Calculated properties

We ran r2SCAN on MgLu3O [Pm-3m] and found that its polycrystalline longitudinal sound velocity is 4.091 km s⁻¹, its transverse elastic wave velocity in the polycrystal is 2.438 km s⁻¹ and its elastic-constant Debye temperature TD is 292.8 K.
We ran rSCAN on BaAu2SnS4 [I222] and found that its hole conductivity effective mass (directional harmonic mean) is 0.593 mₑ.
When HgZn₄Te₅ [I4̄m2] (strained +3.6% in shear between [100] and [001]) is calculated with DD-r2SCANH, the calculated band gap Eg is 1.47 eV.
We ran GAM on RbNa₂CuO₂ [I4/mmm] (remark: doubtful: it relaxed to a cell whose proportions differ from the given one's by over 8%) and found that its hole conductivity effective mass (directional harmonic mean) is 2.868 mₑ, its elastic stiffness coefficient c11 is 60.62 GPa, its elastic stiffness coefficient c12 is 20.56 GPa, its elastic stiffness coefficient c13 is 29.72 GPa and its elastic stiffness coefficient c33 is 46.08 GPa.
When Pd6Cu2AgZn3 [P-1] is calculated with PET-MAD-S 1.6 (machine-learned potential), the transverse elastic wave velocity in the polycrystal is 2.083 km s⁻¹ and the elastic-constant Debye temperature TD is 288.0 K.
When SiF₄ [I4̄3m] (under 6 GPa) is calculated with HSE06+D3, the atomic volume is 12.0 Å³/atom.
We ran MACE-MPA-0+D3(BJ) (machine-learned potential) on MgCdHg₂SeTe₃ [Cm] and found that its B0 is 40 GPa.
We ran r2SCAN on Au3In [Pmmn] (-2% uniaxial strain along [001]) (remark: doubtful: the k-mesh, or the interpolation on it, may be too coarse) and found that its length of lattice vector a is 4.713 angstrom and its c-axis lattice parameter is 5.107 angstrom. Measurements on Au3In (Pmmn) find a = 4.746, b = 5.864, c = 5.168 Å (diffraction, on the paper's own axes).
When HfFe₄Pd [F4̄3m] (strained +6.75% in shear between [110] and [001]) is calculated with r2SCAN+rVV10, the density of states within about 0.2 eV of the Fermi energy is 0.691 states/eV per atom, the spin polarization near the Fermi level is -63.20 %, the largest local magnetic moment (spin contribution) is 2.680 μ_B, the strain energy Es is 18.55 meV per atom and the shear stress τ is 6.578 GPa.
We ran HISS on Ti₃Cu₄ [I4/mmm] ([001] axis strained uniaxially by -1%) and found that its calculated band gap Eg is 0.00 eV.
We ran r2SCAN on Sr₂SSe [P4/mmm] and found that its calculated band gap Eg is 2.76 eV.
When La₅YAu₄Ga₂ [I4mm] is calculated with optB86b-vdW (remark: doubtful: it includes the strain energy of another functional's geometry), the E_f is -0.74 eV per atom.